Simulation summary

cubic Al₄AsP₃ (P4̄3m) was studied in r2SCAN, where its bulk modulus equals 87 GPa.
the orthorhombic niobium iridium silicide NbIrSi(001) surface (Pnma) (10.9 Å film) was studied in PET-OMAD-S (machine-learned potential), where its surface energy equals 2.88 J/m2.
TiNbW2Al12 (I4/mmm) was studied in r2SCAN, where its energy of formation equals -0.32 eV/atom.
Within HSE06, a neutral K vacancy (V_K) in tetragonal potassium tantalum niobium oxide K₂TaNbO₆ (P4/mmm) (40-atom cell) is found to have a calculated widest gap near the Fermi level of 3.125 eV, a calculated gap between filled and empty levels of 0.000 eV and a largest spin moment on one atom of 0.060 μB. Measurements on undoped KTa0.5Nb0.5O3 (alloy) find a band gap of 3.6 eV.
Within SevenNet-l3i5 (machine-learned potential), an Al substitutional on Si (Al_Si) in tetragonal SnSi₄Ge₅ (I4̄) (1 in 12) is found to have a substitution energy of -0.14 eV.
Within PBEsol, the (001) surface plane of monoclinic hafnium silicate (HfSiO₄) (P2₁/c) (7.5 Å film) is found to have an electron affinity of 2.60 eV.
Within PBEsol, the tetragonal CsSeO₄(001) surface (I4₁/amd) (10.9 Å film) is found to have a density of states within about 0.2 eV of the Fermi level of 1.372 states/eV per atom.
A N substitutional on C (N_C) (site 2 of 3) in orthorhombic hafnium tantalum niobium carbide HfTaNbC₃ (Imm2) (16.7% N) was studied in RPBE, where its density of states within about 0.4 eV of the Fermi level equals 0.273 states/eV per atom.
A (001)-cut slab of intermetallic ZnPt (about 7 Å thick) was studied in PBE, where its work function equals 4.87 eV.
the orthorhombic Hg₂SeTe(010) surface (Pmc2₁) (7.7 Å film) was studied in HSE06, where its calculated band gap equals 1.07 eV.
A Sn substitutional on Sb (Sn_Sb) in chalcostibite copper antimony disulfide (1 in 8) was studied in PBE, where its lattice constant a equals 6.150 Å, its lattice constant b equals 3.849 Å, its lattice constant c equals 14.44 Å, its mean distance from the doped site to its 3 nearest neighbours equals 2.674 Å and its change in volume per atom equals 0.253 %.
Within PBE, cubic gallium phosphide is found to have a volume of 20.9 Å³/atom. Measurements on it find a volume of 20.24 Å³/atom (diffraction).
A neutral Cs vacancy (V_Cs) in tetragonal cesium bifluoride (32-atom cell, from the pure elements) was studied in MACE-MPA-0 (machine-learned potential), where its defect formation energy equals 4.34 eV.
Within LDA, a neutral Si-on-Sn antisite in GeSi2C2Sn (P3m1) (24-atom cell, from the pure elements) (remark: doubtful: it includes the strain energy of another functional's geometry) is found to have a defect formation energy of -0.81 eV.
Within PET-OMAD-S+D3(BJ) (machine-learned potential), the (110) surface plane of tiemannite (mercury selenide) (17.4 Å film) is found to have a surface energy of 0.39 J/m2.
the orthorhombic SnGeSe₂(110) surface (Cmc2₁) (4.2 Å film) was studied in r2SCAN, where its ionization energy equals 5.58 eV.
the rock-salt strontium sulfide(110) surface (12.8 Å film) was studied in LDA, where its ionization energy equals 3.85 eV.
Within PBEsol, a neutral C vacancy (next to 3 Hf and 3 Mo) in Hf3MoC4 (R-3m) (32-atom cell) is found to have a mean outward shift of the defect site's first shell of neighbours of 0.090 Å and a largest shift of a host atom of 0.137 Å.
Zn substituting for Ni (site 3 of 3) in PdNi3Si4 (Pm) (8.33% Zn) was studied in PBE, where its density of states within about 0.4 eV of the Fermi level equals 0.308 states/eV per atom.
tetragonal Al₂GaBAs₄ (P4̄2m) was studied in GFN1-xTB (tight binding), where its bulk modulus equals 78 GPa.
Within PBEsol, FePtPd2Ni2 (C2) is found to have a shortest distance between two atoms of 2.596 Å.
A sheet of AlCl3 (C2/m) (2 layers) was studied in PBE+D4, where its ionization energy equals 7.92 eV.
A two-dimensional structure of hexagonal GST124 (1 layer) was studied in PBE+D2, where its electron affinity equals 4.09 eV.
Within PBE, the tetragonal CsFe₂SiAs(100) surface (I4mm) (7.3 Å film) (remark: doubtful: it includes the strain energy of another functional's geometry) is found to have a surface energy of 0.72 J/m2.
monoclinic Ga₂AlInAsSb₃ (Cm) was studied in PET-OMat-S (machine-learned potential), where its bulk modulus equals 46 GPa.
A two-dimensional structure of tin lead selenide SnPbSe₂ was studied in PBE, where its electron affinity equals 3.14 eV.
Within vdW-DF-cx, the (0001) surface of hcp Cu (P63/mmc) (8.4 Å film) is found to have a work function of 4.93 eV. Measurements on Cu (Fm-3m) find a work function of 4.5 eV (approximate value).
Within PBE, monoclinic NaLi₂N₃C₃O₃ (Cm) is found to have a transverse speed of sound in a polycrystal of 2.003 km/s and an elastic Debye temperature of 287.6 K.
2H-tantalum disulfide (P6₃/mmc) was studied in r2SCAN, where its density of states within about 0.2 eV of the Fermi level equals 0.728 states/eV per atom.
Within PBEsol, Li (R-3m) is found to have a resistivity times mean free path, ρλ (along c) of 9.368 10⁻¹⁶ Ω m².
A neutral Ge vacancy (site 1 of 2) in HfSnGe2O8 (C2) (24-atom cell, from the pure elements) was studied in PBE (remark: doubtful: it includes the strain energy of another functional's geometry), where its defect formation energy equals 9.83 eV.
The (100) surface of KLaPdO3 (C2/m) (6.5 Å film) was studied in MACE-MPA-0 (machine-learned potential), where its surface energy equals 0.52 J/m2.